Q: What does r²SCAN give for the LaNiGe₂ (001) surface in Cmcm (8.4-Å-thick slab)?
A: The work function is 3.85 eV.

Task: estimate the r²SCAN result for Ba₃Rh in Cmcm.
Answer: volume 43.9 Å³/atom

Q: What does HSE06 give for Ba₂AuCu in Amm2?
A: The density of states within about 0.4 eV of the Fermi level is 0.597 states/eV per atom.

Experimentally, CdSe0.6Te0.4 (hexagonal, P63mc) has a band gap of 1.55 eV (film, optical absorption).
Q: What does PBEsol give for the ordered CdSe₀.₆Te₀.₄ (100) surface in I4̄m2 (4.4-Å-thick slab)?
A: The calculated smallest direct gap is 1.726 eV.

Q: What does HSE06 give for Zn substituting for Nb in L12 NbRu3 in Pm-3m (1 in 8)?
A: The substitution energy is 2.25 eV.

Task: estimate the HSE06 result for the YTaO₄ (100) surface in Pmn2₁ (7.1-Å-thick slab).
Answer: electron affinity 1.93 eV

Q: What does LDA give for the GaAl₂PAs₂ (100) surface in Immm (3.6-Å-thick slab)?
A: The ionization energy is 5.08 eV.

Q: What does r²SCAN give for the CoCu₂Al₂ (110) surface in I4mm (6.3-Å-thick slab)?
A: The surface energy is 1.46 J/m2.

Q: What does PBEsol give for substitutional Sb on the Al site (6-fold site) in Cu₂Al₃ in P3̄m1 (1 of 18 replaced)?
A: The density of states within about 0.4 eV of the Fermi level is 0.277 states/eV per atom.

Task: estimate the r²SCAN result for the BaAu₂InBi (100) surface in I4̄m2 (4.7-Å-thick slab).
Answer: mean distance to the nearest neighbour 2.883 Å, distance between the film's outermost nuclei 2.917 Å and shortest distance between two atoms 2.768 Å

Task: estimate the r²SCAN result for the neutral Al vacancy in Mg₃ZnAl₃Ge₂ in P31m (27-atom host supercell).
Answer: mean outward shift of the defect site's first shell of neighbours -0.051 Å and largest shift of a host atom 0.267 Å

Task: estimate the HSE06 result for Li substituting for Cd in BaPt2Cd4 in P42/mnm (1 in 16).
Answer: density of states within about 0.4 eV of the Fermi level 0.323 states/eV per atom

Q: What does r²SCAN+D3(BJ) give for Se substituting for S (site 2 of 7) in TiSn3S7Te in P3m1 (1 in 21)?
A: The density of states within about 0.4 eV of the Fermi level is 0.273 states/eV per atom.

Task: estimate the PBEsol result for the Ti₂VGe₂ (101) surface in P4/mbm (9.3-Å-thick slab).
Answer: work function 4.09 eV

Task: estimate the BEEF-vdW result for the RhPt₂Pd₈ (110) surface in C2/m (11.2-Å-thick slab) (remark: doubtful: it includes the strain energy of another functional's geometry).
Answer: surface energy 1.68 J/m2

Task: estimate the r²SCAN result for Sr2PtI in P21/m.
Answer: lattice constant a 6.354 Å, lattice constant b 4.533 Å, lattice constant c 9.306 Å, density 6.264 g/cm³, mean distance to the nearest neighbour 3.151 Å and β of the conventional cell 100.4 °